First-principles data

With r2SCAN, we obtain for BeAl2GeO6 in #31 a volume of 9 Å3/atom.

Calculations on Si6BiAs3 in P-3m1 with r2SCAN+rVV10 yield a crystal density of 4.27 g/cc, an energy relative to competing phases of 70 meV atom⁻¹, a cohesive energy of the solid of 4.06 eV/atom and a density of states at the Fermi level of 0.07 per eV per atom.

With PBE, we obtain for UPt4In in #216 a site magnetic moment (max.) of 1.91 μ_B, a spontaneous magnetization of 0.00 T, an unsigned degree of spin polarisation at EF of 0.0 % and a FM stabilisation energy against the most favourable competing order of -21 meV per magnetic atom.

Experiment gives Na2BeF4 (P21/c) a volume of 12.51 Å³/atom (diffraction). Calculations on Na2BeF4 (sodium tetrafluoroberyllate) in #227 with r2SCAN yield a volume of 11 Å3/atom.

Calculations on Sr2PI in #227 with HSEsol yield a calculated min. direct gap of 2.00 eV, a calculated band-gap energy (incl. SOC) of 1.98 eV, a crystal density of 4.15 g/cc and an energy relative to competing phases of 11 meV atom⁻¹.

Calculations on CdRhO3 in R-3 (double counting: following, kelvin: 600) with PBEsol+DMFT at 600 K, paramagnetic yield a DMFT bandgap Eg in the PM phase of 0.0 eV, a mass enhancement m*/m from DFT+DMFT of 1.5, a γ per formula unit (DMFT) of 12.5 mJ/(mol K²), a largest PM-state long-lived site magnetic moment along one axis calculated with DMFT of 0.4 μ_B and a highest DMFT-calculated instantaneous local moment along the quantization axis of 1.36 μ_B.

With r2SCAN+U, we obtain for Ba4Cr2WMoO12 in #166 a magnetization M of 0.0 Bohr magnetons per atom.

Calculations on ScIr2Sb in #139 with r2SCAN yield a crystal density of 13.77 g/cc, an energy relative to competing phases of 162 meV atom⁻¹, a cohesive energy of the solid of 5.83 eV/atom and a density of states at the Fermi level of 0.20 per eV per atom.

Calculations on Rb2(N3)I in #127 with HSE06 yield a calculated electronic band gap of 5.3 eV.

Measurements on GeI2 (P-3m1) find a formation enthalpy of -92 kJ/mol (298 K). With r2SCAN, we obtain for CdI2-type germanium diiodide a heat of formation of -0.3 eV/atom.

With r2SCAN+U, we obtain for Mn3VF8 in #162 a heat of formation of -2.9 eV/atom.

Calculations on N2S6O3 in #1 with PBE+D3 yield a crystal density of 2.04 g/cc.